Simulation summary

Crystal  Symmetry  Theory  Bulk modulus [GPa]  experiment
antiperovskite Sc3InN  Pm-3m  r2SCAN  113  -
U2N3  P-3m1  r2SCAN  201  -
NaCu3F7  C2/c  r2SCAN+U  73  -
Ba2CoSi2O7  C2/c  r2SCAN+U  83  -
wurtzite zinc selenide  P6_3mc, #186  r2SCAN  65  ZnSe (F-43m): bulk modulus 62.5 GPa
InGeSe3  P-31m, #162  r2SCAN+rVV10  32  -
β-diniobium nitride  -  r2SCAN  271  -
Li5GaF8  Cmmm  r2SCAN  50  -
Ti4CN2  Cmcm, #63  r2SCAN  250  -
cubic CsSrCl3  Pm-3m  r2SCAN+rVV10  25  -
magnesium tetraboride (MgB4)  Pnma, #62  r2SCAN  165  -
Ti5CO2N2  R-3m, #166  r2SCAN  253  -
C6H3O4N2Cl  P2_1/c, #14  r2SCAN+rVV10  13  -
AlTa2HfC2  P6_3/mmc, #194  r2SCAN  216  -
tistarite (titanium(III) oxide)  -  r2SCAN  231  bulk modulus 208 GPa
vanadium dioxide(M1)  P2_1/c, #14  r2SCAN+U  197  bulk modulus 213 GPa (monoclinic M1, 300 K, high-pressure powder XRD)